Task: estimate the hybrid DFT (HSE06) result for Hf2BSe (P63/mmc).
Answer: calculated band gap 0.0 eV

Q: What does hybrid DFT (HSE06) give for Cs2KSc3Te6 (C2/m, monoclinic)?
A: The calculated band gap is 1.6 eV.

Q: What does TASK give for RbNaGe2H6 (Pm) (on the lattice of KNaGe2H6)?
A: The calculated band gap is 3.6 eV.

Q: What does DFT (PBEsol) give for Os6AlSi (P4/mmm, tetragonal)?
A: The calculated band gap is 0.0 eV.

Task: estimate the HISS result for LaPtSn2Si (I4mm, tetragonal).
Answer: calculated band gap 0.0 eV

Task: estimate the hybrid DFT (HSE06) result for Cs2SnH6 (P-3m1, trigonal).
Answer: calculated band gap 2.5 eV

Q: What does PBE0 give for Mg2KGaS4 (I-42m) (on the lattice of Mg2AgGaS4)?
A: The calculated band gap is 4.9 eV.

Q: What does PBE0 give for SrCaAl2Si2O8F2 (C2, monoclinic) (-0.75% biaxial strain parallel to (010))?
A: The calculated band gap is 8.0 eV.

Q: What does rVV10 give for YSc2Ga3N6 (P-3m1, trigonal) (with the lattice vectors of YSc2Al3N6)?
A: The calculated band gap is 0.4 eV.

Task: estimate the DFT-LDA result for KAu (potassium auride) (P-6m2, hexagonal).
Answer: calculated band gap 1.5 eV

Task: estimate the rev-vdW-DF2 result for Au3Cu (P4/mmm, tetragonal).
Answer: calculated band gap 0.0 eV
In the lab, Au3Cu (ordered L1_2, Pm-3m) shows a band gap of 0 eV (metallic, no gap).

Task: estimate the hybrid DFT (HSE06) result for Cu3Sc3SiSe8 (P-4, tetragonal).
Answer: calculated band gap 2.3 eV

Q: What does DFT (r2SCAN) give for Mg2In3AlO8 (R-3m, rhombohedral)?
A: The calculated band gap is 2.8 eV.

Task: estimate the MS1 result for Sc6Bi2SbS3 (C2/m).
Answer: calculated band gap 0.0 eV

Q: What does DD-RSH-CAM give for CsAg2Cl2I (P21/m, monoclinic)?
A: The calculated band gap is 5.0 eV.

Task: estimate the AM05 result for Hf2Si (I4/mcm) (+2% uniaxial strain along [110]).
Answer: calculated band gap 0.0 eV

Q: What does hybrid DFT (HSE06) give for Pb4SeTe3 (P4/mmm, tetragonal) (-3% biaxial strain parallel to (110))?
A: The calculated band gap is 0.5 eV.

Task: estimate the HSE06+D3(BJ) result for InGaS3 (Cmc21, orthorhombic).
Answer: calculated band gap 2.9 eV
As measured, InGaS3 (P61) has a band gap of 2.73 eV (imaging spectroscopic ellipsometry).

Q: What does HSE06+D3 give for Cd2Ga2S5 (P-3m1)?
A: The calculated band gap is 1.5 eV.

Task: estimate the PBEsol0 result for ScCuO2 (C2/m, monoclinic).
Answer: calculated band gap 4.3 eV
In experiments on ScCuO2 (phase not stated), the band gap is 3.5 eV.

Task: estimate the PBEsol+D3(BJ) result for Sr6AsN (C2/m, monoclinic) (-3% axial strain in the [100] direction).
Answer: calculated band gap 0.0 eV

Q: What does DFT-LDA give for HfAgNiCu (Pmmm, orthorhombic)?
A: The calculated band gap is 0.0 eV.

Q: What does DFT (r2SCAN) give for TiV2Sn (Ama2, orthorhombic) (with the lattice vectors of TiNb2Sn) (remark: doubtful)?
A: The calculated band gap is 0.0 eV.

Task: estimate the TASK result for BeGaAlSe4 (I-4, tetragonal) (+1.6% biaxial strain parallel to (001)).
Answer: calculated band gap 3.0 eV

Task: estimate the DD-r²SCANH result for Ba2Mg2SeS3 (Pmm2, orthorhombic) (uniaxial strain ∥ [001]: +2%, transverse dimensions constant).
Answer: calculated band gap 3.8 eV

Q: What does rev-vdW-DF2 give for Hf2VNbN4 (P3m1)?
A: The calculated band gap is 0.0 eV.

Task: estimate the DFT (r2SCAN) result for Ti5Pd (Cmmm, orthorhombic).
Answer: calculated band gap 0.0 eV

Q: What does TPSSh give for CdI2-type hafnium diselenide (+1% axial strain in the [0001] direction)?
A: The calculated band gap is 1.0 eV.
Experimentally, unstrained HfSe2 (1T octahedral layered, P-3m1) has a band gap of 1.13 eV.

Q: What does r²SCAN0 give for Ca3GeO (Imma, orthorhombic)?
A: The calculated band gap is 1.3 eV.
Measurements on Ca3GeO (Imma) find an optical gap of 0.8 eV (from a Tauc plot for a direct gap, at room temperature, by diffuse reflectance, on a pressed powder).

Q: What does GW (G0W0 from r²SCAN) give for Al3NAs2 (I-4m2, tetragonal) (+4.5% biaxial strain parallel to (001))?
A: The calculated band gap is 1.7 eV.

Task: estimate the DFT-LDA result for Bi2S3 (bismuth sulfide) (C2/c, monoclinic).
Answer: calculated band gap 0.9 eV
Experimentally, Bi2S3 (orthorhombic, Pnma) has a band gap of 1.3 eV.

Task: estimate the HISS result for Ga3AlSbP3 (Pm).
Answer: calculated band gap 1.2 eV